At the MACE-MPA-0 (machine-learned potential) level, nantokite (CuCl) (uniaxially strained by -2% along [001]) shows an average volume per atom of 20.0 A^3/atom. Experiment gives unstrained CuCl (F-43m) a volume of 19.90 Å³/atom (diffraction).